At the DFT-r2SCAN level, UCu₂F₆ (space group P321, no. 150) shows a volume of 12.2 Å³ per atom.

At the SCAN+rVV10 level, CaF2-type platinum dialuminide shows a volume of 16.7 Å³ per atom. As measured, it has a volume of 17.20 Å³/atom (diffraction).

According to MS-B86bl, Cu₄Nb₃ (space group I4/mmm, no. 139) has a volume of 14.5 Å³ per atom.

At the PET-OMat-S (machine-learned potential) level, Pb₂RuCaO₆ (space group R3̄, no. 148) (under uniaxial strain of +3% in the [11̄00] direction) shows a volume of 14.4 Å³ per atom.